DFT results

rev-vdW-DF2 run on CoFCl (P21/m), spins parallel finished: unit-cell parameter a = 5.119 Å, lattice parameter b = 3.324 Å, cell length c = 5.814 Å, volumetric mass density = 3.968 g/cc, mean NN distance = 2.122 Å
DFT-PBEsol run on Fe₂PtNi₅ (#65), ε_biax = +0.5% in the (001) plane finished: unit-cell parameter a = 7.175 Å, lattice parameter b = 7.178 Å, cell length c = 3.522 Å, volumetric mass density = 10.99 g/cc, mean NN distance = 2.473 Å, shortest Ni–neighbor distance in the first coordination shell = 2.440 Å
DFT-HSE06 run on K₂ScInO₄ (#187), ε_biax = +1% in the (0001) plane finished: unit-cell parameter a = 3.296 Å, cell length c = 24.43 Å, volumetric mass density = 4.362 g/cc, mean NN distance = 2.329 Å, shortest K–neighbor distance in the first coordination shell = 2.714 Å, largest K–ligand distance in the first coordination shell = 2.742 Å
DFT-r2SCAN run on Au₂Al₃Zn (#224) finished: unit-cell parameter a = 6.016 Å, volumetric mass density = 8.242 g/cc, mean NN distance = 2.605 Å
DFT-r2SCAN run on TiTaRu₃Al₃ (#25) finished: unit-cell parameter a = 3.178 Å, lattice parameter b = 4.278 Å, cell length c = 8.712 Å, volumetric mass density = 8.593 g/cc, mean NN distance = 2.571 Å
DFT-r2SCAN run on Pt₃AuPd₂Cu₆ (#107) finished: unit-cell parameter a = 3.967 Å, cell length c = 20.73 Å, volumetric mass density = 14.02 g/cc, mean NN distance = 2.620 Å, shortest Cu–neighbor distance in the first coordination shell = 2.609 Å, largest Cu–ligand distance in the first coordination shell = 2.805 Å
DFT-r2SCAN run on B2 VRu, optimized from the CsCl prototype finished: unit-cell parameter a = 2.990 Å, volumetric mass density = 9.443 g/cc, mean NN distance = 2.589 Å, shortest Ru–X distance (X any atom) = 2.589 Å [measured: a = 3 Å (diffraction)]
DFT-PBEsol run on ScPt2Ga (Cmcm) finished: unit-cell parameter a = 3.418 Å, lattice parameter b = 10.56 Å, cell length c = 7.199 Å, volumetric mass density = 12.91 g/cc, mean NN distance = 2.609 Å